DFT results

DFT-r2SCAN predicts that PbPuRuO₆ (P-31c, No. 163) has an atomic volume of 15 Å^3/atom.
r2SCAN+rVV10 predicts that TlPaCl₆ (R-3, No. 148) has an atomic volume of 32 Å^3/atom.
r2SCAN+rVV10 predicts that C₁₃H₁₄ClN₅ (P-1, No. 2) has an atomic volume of 9 Å^3/atom.
r2SCAN+rVV10 gives La₅Co₂Te₂ (Cmcm, No. 63) an atomic volume of 29 Å^3/atom.
DFT-r2SCAN predicts that PdAg₅Au₄ (P4/mmm, No. 123) has an atomic volume of 17 Å^3/atom.
DFT-r2SCAN predicts that SnGeSiO₆ (P312, No. 149) has an atomic volume of 10 Å^3/atom.
r2SCAN+rVV10 gives ordered BeI₁.₅Cl₀.₅ (Cm, No. 8) an atomic volume of 32 Å^3/atom.
DFT-r2SCAN predicts that LaMg₂AuSn (I4mm, No. 107) has an atomic volume of 25 Å^3/atom.
DFT-r2SCAN predicts that BaCu₂Si (R-3m, No. 166) has an atomic volume of 21 Å^3/atom.
r2SCAN+U+rVV10 gives KCaTiCl₆ (C2/c, No. 15) an atomic volume of 28 Å^3/atom.
DFT-r2SCAN predicts that CsInF₄·2H₂O (C2/c, No. 15) has an atomic volume of 13 Å^3/atom.
DFT-r2SCAN predicts that MgZn₃Al (P2₁/m, No. 11) has an atomic volume of 16 Å^3/atom.
DFT-r2SCAN predicts that Y₃Pd₅Ag (P6₃/mcm, No. 193) has an atomic volume of 19 Å^3/atom.
DFT-r2SCAN gives Ca₂Pt₃ZnAl₄ (P-4m2, No. 115) an atomic volume of 19 Å^3/atom.
DFT-r2SCAN predicts that Cr3Rh4Si (I4/mmm) has an atomic volume of 13 Å^3/atom.
DFT-r2SCAN gives NaNbSeS (P6₃mc, No. 186) an atomic volume of 19 Å^3/atom.
DFT-r2SCAN gives Y4As2PS (P2/m) an atomic volume of 23 Å^3/atom.
DFT-r2SCAN predicts that Ti₂Nb₂In (C2/m, No. 12) has an atomic volume of 18 Å^3/atom.
Measurements on C12HNF10 (C2) find a volume of 11.48 Å³/atom (130 K, diffraction). r2SCAN+rVV10 predicts that C₁₂HNF₁₀ (C2, No. 5) has an atomic volume of 11 Å^3/atom.
r2SCAN+U predicts that MgTiO(BO₃) (Pmc2₁, No. 26) has an atomic volume of 10 Å^3/atom.
r2SCAN+rVV10 predicts that Hg₃PaTe₂Cl₆ (P2₁/c, No. 14) has an atomic volume of 31 Å^3/atom.
DFT-r2SCAN gives IrPd₇Pt₄ (P-3m1, No. 164) an atomic volume of 15 Å^3/atom.
r2SCAN+rVV10 gives Na2TlAgCl6 (R3) an atomic volume of 25 Å^3/atom.
DFT-r2SCAN predicts that MnPd₅Au₆ (Immm, No. 71) has an atomic volume of 16 Å^3/atom.
r2SCAN+rVV10 gives MgSn3Br2Cl6 (C2/m) an atomic volume of 29 Å^3/atom.
DFT-r2SCAN gives VNi₇ (Fm-3m, No. 225) an atomic volume of 11 Å^3/atom.
r2SCAN+U predicts that Ti₅O₈ (P1, No. 1) has an atomic volume of 11 Å^3/atom.
DFT-r2SCAN gives Pd2HfAl (P63/mmc) an atomic volume of 17 Å^3/atom.
DFT-r2SCAN gives Nb₂PtGa (P4/mmm, No. 123) an atomic volume of 16 Å^3/atom.
DFT-r2SCAN predicts that MgInRhO₄ (P4₁22, No. 91) has an atomic volume of 12 Å^3/atom.
DFT-r2SCAN gives CsPd(SO₄)₂ (C2/m, No. 12) an atomic volume of 16 Å^3/atom.
r2SCAN+rVV10 predicts that C₂H₈NCl (P2₁/m, No. 11) has an atomic volume of 9 Å^3/atom.